Calculated properties

formula, space group, method, remark, highest zone-center phonon [cm-1], measured
palladium sulfide PdS, P4₂/mmc, PET-OMat-S (machine-learned potential), without LO-TO splitting, 389, "PdS (tetragonal PdS, P42/m): highest zone-centre phonon = 400.1 cm⁻¹ (ceramic, 10 K, Raman scattering)"